DFT results

- Ca5Ge3O11 (No. 12): HSE06 volume 13.8 Å³ per atom; vs measured: Ca5Ge3O11 (P-1): volume 13.60 Å³/atom (diffraction)
- Sb2Se2S (No. 166): HSE06 computed band gap 0.36 eV; vs measured: Sb2Se2S (alloy, Pnma): band gap 1.25 eV (nanostructure, optical absorption)
- ScAsO3 (Pnma): r²SCAN formation energy -2.48 eV per atom
- Sc4AgS2 (No. 63): r²SCAN magnetic moment 0.00 μB per atom
- Hf2Cu2In(112) surface (No. 136): r²SCAN surface energy 1.92 J/m²
- Pd2Bi (No. 139): PBEsol magnetic moment 0.00 μB per atom
- sulvanite-type Cu3TaS4: DD-r2SCANH with spin-orbit coupling excess of the least direct gap over the band gap by DD-r2SCANH 0.53 eV
- CuZr3(P2O7)4(010) surface (No. 1): r²SCAN surface energy 0.63 J/m²
- ordered Ba0.5Sr0.5ZrO3 (No. 65): r²SCAN density 5.77 g/cm³, energy above competing phases 22 meV/atom, cohesive energy 6.78 eV/atom
- Li4Fe5Ti2O12 (No. 4): r2SCAN+U largest atomic moment 3.95 μB, magnetisation 0.00 T, lead of parallel spins over the best other order -39 meV per magnetic atom
- NbS2Br2 (No. 12): r2SCAN+rVV10 density 4.33 g/cm³, energy above competing phases -52 meV/atom, cohesive energy 4.19 eV/atom
- Ca2Ni3Rh (No. 166): r2SCAN+rVV10 (remark: 37% if the elements aren't told apart) share of the equilibrium shape on its main form of face 29 %
- VFeCoSi (F-43m): r²SCAN volume 11.1 Å³ per atom
- SrGeO3 (No. 14): r2SCAN+rVV10 density 4.74 g/cm³, energy above competing phases 20 meV/atom, cohesive energy 5.46 eV/atom; vs measured: SrGeO3 (triclinic, P-1): density 4.47 g/cm³ (direct density measurement)
- antifluorite Mg2C, no spin: r²SCAN density 2.53 g/cm³, cohesive energy 3.52 eV/atom; vs measured: Mg2C (cubic, Fm-3m): density 2.503 g/cm³
- In3Se4 (R-3m): r²SCAN share of the equilibrium shape on its main form of face 82 %, elongation of the equilibrium shape 1